DFT results

At the GGA-PBE level, Ba₂TaO₃N (#63) (treated as non-magnetic) shows an E_form of -2.5 eV per atom.

According to r²SCAN, ScMoFeB₂ (#65) has an E_form of -0.4 eV per atom.

In the lab, Ti3O5 (monoclinic, C2/m) shows a formation enthalpy of -2461 kJ/mol (298 K). According to r²SCAN, Ti₃O₅ (#12) has an E_form of -3.2 eV per atom.

At the r²SCAN level, SrFe₂AsN (#63) shows an E_form of -0.6 eV per atom.

At the r2SCAN+U level, Ba₂VWO₆ (#225) shows an E_form of -2.9 eV per atom.

At the r2SCAN+U level, BaCrTeO₆ (#9) shows an E_form of -2.1 eV per atom.

At the r²SCAN level, Cs4IO6(IO3)2 (R-3m) shows an E_form of -0.8 eV per atom.

At the r²SCAN level, BaLa2S4 (I-42d) shows an E_form of -2.5 eV per atom.

At the r²SCAN level, Na4HgCd2Zn (P-4m2) (no spin) shows an E_form of -0.1 eV per atom.

According to r2SCAN+rVV10, FeCr₂Te₄ (#12) has an E_form of -0.3 eV per atom.

In the lab, BN (F-43m) shows a formation enthalpy of -1.383 eV/atom (powder, 298.15 K, fluorine bomb calorimetry). At the GGA-PBE level, BN (#216) shows an E_form of -1.2 eV per atom.

According to r²SCAN, tetragonal Sr₂CaWO₆ has an E_form of -3.0 eV per atom.